We ran vdW-DF-C09 on NiAu$_{3}$ (space group I4/mmm) and found that its atomic volume is 15.5 A^3/atom.
We ran hybrid DFT (HSE06) on CaScGa (space group P4/nmm) and found that its atomic volume is 26.7 A^3/atom.
When BeZnTe$_{2}$ (space group P3m1) (ε$_{biax}$ = -0.75% in the (0001) plane) is calculated with DFT (r2SCAN), the atomic volume is 25.3 A^3/atom.
When Nb$_{3}$VPt$_{6}$Zn$_{2}$ (space group I4mm) is calculated with DFT-PBEsol, the atomic volume is 14.9 A^3/atom.
We ran rigid-ion Morse (force field) on Mg2SiO4 (space group Cmc21) (at 10 GPa) and found that its atomic volume is 8.7 A^3/atom. In the lab, Mg2SiO4 (Pnma) at ambient pressure shows a volume of 10.37 Å³/atom (diffraction).
We ran DFT-PBEsol on ScGaAl2N4 (space group R3m) and found that its atomic volume is 11.6 A^3/atom.
We ran hybrid DFT (HSE06) on wurtzite InAs and found that its atomic volume is 28.5 A^3/atom. In experiments on InAs (F-43m), the volume is 27.79 Å³/atom (diffraction).
We ran PET-OMat-S (machine-learned potential) on Mg$_{2}$YBiO$_{6}$ (space group R3) and found that its atomic volume is 12.6 A^3/atom.
We ran HISS on CaNi$_{3}$ZnAl (space group P2/m) (-1.5% [100] uniaxial strain) and found that its atomic volume is 14.7 A^3/atom.
When La$_{3}$SnN (space group Pm$\bar{3}$m) is calculated with HSE12s, the atomic volume is 26.6 A^3/atom.
When HfVGa (space group Imma) is calculated with HISS, the atomic volume is 16.4 A^3/atom.
We ran MACE-MPA-0 (machine-learned potential) on IrSn$_{2}$ (space group Fm$\bar{3}$m) and found that its atomic volume is 21.8 A^3/atom. When it is measured, the volume is 21.22 Å³/atom (diffraction).
We ran DFT-PBEsol on Sr2GeO4 (space group Ama2) and found that its atomic volume is 15.3 A^3/atom.
We ran hybrid DFT (HSE06) on TaV$_{2}$ (space group I4/mmm) and found that its atomic volume is 14.8 A^3/atom. In the lab, TaV2 (Fd-3m) shows a volume of 15.29 Å³/atom (diffraction).
When AgCu8 (space group I4/mmm) is calculated with BEEF-vdW, the atomic volume is 13.0 A^3/atom.
We ran rVV10 on Rb$_{2}$Mg$_{2}$H$_{4}$ClF (space group I4/mmm) and found that its atomic volume is 16.2 A^3/atom.